{"compound": "wurtzite-derived Zn2PN3", "method": "G0W0 with the Wannier-Mott model (from r2SCAN)", "remark": "estimated for the indirect exciton, with the direct one at 5.10 eV, and with the binding by the Wannier-Mott model", "computed optical gap by G0W0 and the Bethe-Salpeter equation [eV]": 4.26, "measured": "band gap 3.8 eV (powder, 295 K, diffuse reflectance)"}
{"compound": "Te2SO7", "space_group": "Pmn21", "method": "G0W0 with the Bethe-Salpeter equation (from r2SCAN)", "computed optical gap by G0W0 and the Bethe-Salpeter equation [eV]": 5.11, "energy of the lowest direct exciton by G0W0 and the Bethe-Salpeter equation [eV]": 5.19, "computed binding energy of the exciton that the optical gap counts [eV]": 0.67}
{"compound": "CaSeO4", "space_group": "I4_1/a, #88", "method": "G0W0 with the Bethe-Salpeter equation (from r2SCAN)", "computed optical gap by G0W0 and the Bethe-Salpeter equation [eV]": 6.03, "energy of the lowest direct exciton by G0W0 and the Bethe-Salpeter equation [eV]": 6.07, "computed binding energy of the exciton that the optical gap counts [eV]": 1.28}
{"compound": "NaInGeSe4", "space_group": "I-4, #82", "method": "G0W0 with the Wannier-Mott model (from r2SCAN)", "remark": "with the binding by the Wannier-Mott model", "computed optical gap by G0W0 and the Bethe-Salpeter equation [eV]": 3.04, "energy of the lowest direct exciton by G0W0 and the Bethe-Salpeter equation [eV]": 3.04}